Calculated properties

Task: estimate the the RPA on the volume (on r2SCAN's orbitals) result for post-perovskite magnesium metagermanate.
Answer: RPA equilibrium volume 9.09 Å3/atom
As measured, MgGeO3 (C2/c) has a volume of 10.88 Å³/atom (293 K, diffraction).

Q: What does the RPA on the volume (on r2SCAN's orbitals) give for Cs2SnI4Cl2 [C2/m, monoclinic]?
A: The RPA equilibrium volume is 39.69 Å3/atom.